Crystal  Space group  Case  Method  Remark  Computed band gap [eV]  expt.
SrGa2Te4  Cccm  -  HSE06@PBE  -  1.09  SrGa2Te4 (I4/mcm): band gap = 0.93 eV (powder, 295 K, diffuse reflectance)
rhombohedral BaTiO3  -  -  GW (G0W0@PBE)  -  4.11  BaTiO3 (P4mm): band gap = 3.15 eV
Ga5Sb2AsTe3  Pmm2  in the Ga5Sb2AsSe3 lattice  DFT-HSE06  -  0.54  -
CaLaAgS2Se  Cmcm  on the lattice of PbLaAgS2Se  AM05  -  1.70  -
In2Ga2S5Se  C2  -  DFT-HSE06  doubtful: the cell isn't fully relaxed  1.01  -
Co2GaGe  Fm-3m  -  PBEsol+DMFT  -  0.00  -
chalcopyrite ZnSnSb2  -  +3% strain applied along the [100] axis  DFT-HSE06  -  0.36  unstrained ZnSnSb2 (chalcopyrite, I-42d): band gap = 0.4 eV (298 K)
BaSeP2O8  C2/m  -  DFT-HSE06  -  4.40  -
InScGe2O7  C2  -  MS1  -  3.49  -
Cu2MgCl4  Aem2  P = 1 GPa  r2SCAN0  -  3.92  -
ScAl2BN4  P2/m  on the lattice of GaAl2BN4  r2SCAN0  -  3.84  -
B2 TiAl  Pm-3m  -  DFT-r2SCAN  -  0.00  TiAl (P4/mmm): band gap = 0 eV (metallic, no gap)
Sc2S3  Fddd  biaxial ε_∥ = -1.2%, (001) plane  DFT-HSE06  -  1.88  Sc2S3 (Fddd): optical gap = 2.53 eV (at an unstated temperature, by diffuse reflectance, on a powder)
BaMg2LaFe  P4/mmm  -2% biaxial strain in the (001) plane  AM05  -  0.00  -
Sr10N4SeS3  P1  -3% biaxial strain in (010), no Poisson relaxation  HSE03  -  1.52  -
PtPd15  P-6m2  in the PtAu15 lattice  PBEsol+SOC  -  0.00  -
WSi  P213  +4.5% strain applied along the [111] axis  TPSS  -  0.00  -
TaW2ReS8  Cm  -  r2SCAN+D3(BJ)  -  0.00  -
CdClI  P2/m  -  DD-r2SCANH  -  4.18  -
CoPdAu2In  P3m1  +2% strain applied along the [0001] axis  DFT-HSE06  -  0.00  -
SNF3  Pnma  P = 2 GPa  HSE06+D3  -  6.39  -
Co3Fe3Cu2  Cmmm  -  DFT-HSE06  doubtful: the cell isn't fully relaxed  0.00  -
TiCuAgF8  P3m1  P = 12 GPa  PBEsol+DMFT  -  0.00  -
Mg3HgTi4N8  P1  -  DD-r2SCANH  -  2.97  -